Simulation summary

Compound & Symmetry & Case & Theory & Remark & Result & experimental value \\
\hline
Pd7Se2 & P21/c & - & GGA-PBEsol & - & E_form -0.18 eV/atom & - \\
Ca1 Cd1 O2 & P4/mmm, tetragonal & - & r2SCAN0 & - & ε_inf 3.98; min ω_opt(Γ) 143 cm^-1; frequency of the highest optical mode at the Γ point (LO–TO splitting included) 556 cm^-1 & - \\
Ta2Os5SiB2 & P4/mbm & - & r²SCAN & - & magnetization M 0.00 μB/atom & - \\
Ag2 Hg1 S3 Se1 Sn1 & Cm, monoclinic & - & r²SCAN & - & E_form -0.30 eV/atom & - \\
Rh4Zn3As & Im-3m & - & r²SCAN & - & K0 204 GPa & - \\
Hg4 Mg1 Te5 & I-4, tetragonal & - & HSE & - & computed Eg^dir 0.57 eV & - \\
S2 Sc2 Se1 & Immm, orthorhombic & - & r2SCAN+rVV10 & - & modulus of rigidity 39 GPa; elastic modulus (E) 97 GPa & - \\
Al1 Gd3 O1 & Pm-3m, cubic & - & Boltzmann equation in r2SCAN & - & relative coherence contribution to the lattice thermal conductivity at room temperature (BTE, r2SCAN) 1.23 %; average phonon linewidth-to-frequency ratio at room temperature from the Boltzmann transport equation with r2SCAN 0.77 % & - \\
orthorhombic perovskite NaFeF3 & - & - & r2SCAN+U & - & cell volume per atom 12.1 Å^3/atom & NaFeF3 (Cmcm): volume 11.95 Å³/atom (300 K, diffraction) \\
BaRh2Zn3 & Cmcm & - & r²SCAN & - & magnetization M 0.00 μB/atom & - \\
Ca3 Li1 O6 Os1 & R-3c, rhombohedral & - & HSE06 with independent particles & - & ε∞ (HSE06-IPA) 4.14; α_HSE06(193 nm) 19.49 per μm & - \\
Ba1 Cu9 Ge4 & I4/mcm, tetragonal & - & r²SCAN & - & cell volume per atom 14.7 Å^3/atom & volume 14.91 Å³/atom (diffraction) \\
C1 Hf6 N5 & C2/m, monoclinic & - & r²SCAN & - & calculated density 13.58 g/cc; energy relative to competing phases 11 meV/atom; crystal binding energy relative to isolated atoms 7.60 eV/atom; D(EF) 0.25 per eV per atom & - \\
Mo1 O6 Zr2 & P-1, triclinic & temperature: 300 & Boltzmann equation in the hybrid HSE06 & without scattering by spins & HSE06-BTE ⟨κl⟩ at room temperature 16.59 W/mK; lowest principal lattice thermal conductivity (LTC) at room temperature from an HSE06 phonon BTE calculation 11.85 W/mK; lattice thermal conductivity anisotropy ratio κ_max/κ_min at room temperature (BTE, HSE06) 1.84 & - \\
Cd1 Cl4 Cu2 & I-42m, tetragonal & - & HSE & - & cell volume per atom 24.8 Å^3/atom & - \\
F3 Y1(100) slab & Pm-3m, cubic & - & r²SCAN & - & valence band maximum below the vacuum level 9.42 eV & - \\
Li2 Pt1 & P6/mmm, hexagonal & - & r²SCAN & - & computed band-gap energy 0.00 eV & - \\
S1 Si1 Te1 & C2/m, monoclinic & - & r2SCANh & - & computed Eg^dir 2.63 eV; computed energy gap including spin-orbit interaction 2.25 eV; calculated density 3.14 g/cc; energy relative to competing phases 27 meV/atom & - \\
Ag1 Cr3 O8 & C2/m, monoclinic & - & r2SCAN+U & - & highest magnetic moment on any atom 2.32 Bohr magnetons; saturation magnetization 0.00 T; FM stabilisation energy against the most favourable competing order -4 meV per magnetic atom & - \\
Cd4 S3 Te1 & I-42m, tetragonal & temperature: 300 & derived from AMSET without the carriers' screening of phonons (r2SCAN's bands fitted to HSE06's, with spin-orbit coupling), and from the phonons' Boltzmann equation (r2SCAN+rVV10) & - & zT_max (n-type, 300 K, calculated κ_lat) 0.0156 & - \\
BaSrZnP2 & Cmc21 & temperature: 900, bands: hse06, doping: 19 & Boltzmann transport at a constant relaxation time (r2SCAN's bands fitted to HSE06's, with spin-orbit coupling) & - & CRTA Seebeck coefficient α at 900 K for 10¹⁹ cm⁻³ electron doping -356 μV/K; electron conductivity effective mass at 900 K and a carrier concentration of 10¹⁹ cm⁻³ 0.42 m0; Fermi surface complexity factor at an electron concentration of 10¹⁹ cm⁻³ and 900 K 1.4; maximum n-type power factor at 900 K (τ = 10 fs) 20.6 μW/(cm K²); n-type PF_max (best axis, 900 K, τ = 10 fs) 46.7 μW/(cm K²); best-to-worst-axis S²σ ratio at 900 K, at the electron concentration that maximises the best-axis S²σ 15.7 & - \\
Lu1 O6 Ta1 Ti1 & P2_1/c, monoclinic & - & Boltzmann equation in the hybrid HSE06 & - & off-diagonal share of the lattice thermal conductivity at room temperature in an HSE06 BTE calculation 17.21 %; lattice thermal conductivity anisotropy ratio κ_max/κ_min at room temperature (BTE, HSE06) 1.67; lowest principal lattice thermal conductivity (LTC) at room temperature from an HSE06 phonon BTE calculation 2.39 W/mK; phonon ⟨Γ/ω⟩ at room temperature (HSE06, BTE) 2.12 %; HSE06 lattice thermal conductivity κ_lat at room temperature, averaged over x, y and z 3.02 W/mK & - \\
Cr2 Na1 Te4 & P2/m, monoclinic & - & r²SCAN & the magnetic order is undecided & highest magnetic moment on any atom 3.10 Bohr magnetons; saturation magnetization 0.32 T; abs(P(EF)) 42 %; FM stabilisation energy against the most favourable competing order 1 meV per magnetic atom & - \\
Hf1 O4 Zr1 & P2_1/c, monoclinic & - & PBE0 & - & E_form -3.59 eV/atom & - \\
chalcopyrite ZnGeP2 & - & - & r²SCAN & without LO-TO splitting & highest Γ-point phonon frequency 393 cm^-1 & highest zone-centre phonon 399 cm⁻¹ (optical phonon spectroscopy) \\
C4 Ta1 Ti4 & I4/m, tetragonal & - & r2SCAN, from the optical spectrum & - & Drude plasma frequency 3.72 eV & - \\
Mo1 N4 Sc3 & P2/c, monoclinic & - & HSE & without scattering by spins & κ_lat (a axis, 300 K, HSE06 BTE) 11.15 W/mK; lattice contribution to the thermal conductivity along b at room temperature (Boltzmann transport, HSE06 hybrid functional) 7.94 W/mK; phonon thermal conductivity along c at room temperature from Boltzmann transport calculations with the HSE06 hybrid functional 12.74 W/mK; average isotopically pure lattice thermal conductivity at room temperature (BTE, HSE06) 10.83 W/mK; phonon thermal conductivity in the direction of highest conductivity at room temperature from HSE06 Boltzmann transport calculations 12.77 W/mK & - \\
Ag2 Ga1 Te3 & Imm2, orthorhombic & - & r2SCAN+rVV10 & - & cell volume per atom 30.1 Å^3/atom & - \\
Ag2 Al1 In1 Se4 & I-4, tetragonal & - & AMSET without the carriers' screening of phonons (r2SCAN's bands fitted to HSE06's, with spin-orbit coupling) & - & ratio of POP to total scattering rate for electrons in the pristine crystal at T = 600 K 93 %; AMSET n-type PF_best/PF_worst at 600 K and the optimal doping for the best axis 1.0; maximum n-type power factor along the best axis at 600 K (AMSET) 4.8 μW/(cm K²); n-type electrical conductivity from AMSET at a carrier density of 10¹⁹ cm⁻³ and T = 600 K 175 S/cm; μe (n = 10¹⁹ cm⁻³, 600 K, AMSET) 109 cm²/(V s) & - \\
As1 Be1 P1 Sn1 & Cc, monoclinic & - & TASK & - & computed energy difference ΔEg between the smallest direct and fundamental band gaps in TASK 0.23 eV & - \\
O7 Sn2 Sr3 & Cmcm, orthorhombic & - & r2SCANh & - & ε_inf 3.60; min ω_opt(Γ) -53 cm^-1; frequency of the highest optical mode at the Γ point (LO–TO splitting included) 788 cm^-1 & - \\
Cd1 Hg1 S1 Se1 & R3m, rhombohedral & - & Boltzmann equation in r2SCAN & - & relative coherence contribution to the lattice thermal conductivity at room temperature (BTE, r2SCAN) 6.07 %; ratio of maximum to minimum directional lattice thermal conductivity at room temperature from the Boltzmann transport equation with the r2SCAN functional 1.80; κ_lat along the lowest-conductivity axis (T = 300 K, BTE, r²SCAN) 0.74 W/mK; average phonon linewidth-to-frequency ratio at room temperature from the Boltzmann transport equation with r2SCAN 5.77 %; orientationally averaged κ_lat at room temperature from r2SCAN 1.13 W/mK & - \\